Simulation summary

compound & space group & measured & method & calculated electronic band gap [eV] \\
\hline
NaCl-type SrTe & - & smallest direct gap 3.6 eV (optical spectroscopy) & GW (G0W0 from PBE) & 2.75 \\
CuAgI2 & #115 & - & vdW-DF & 1.16 \\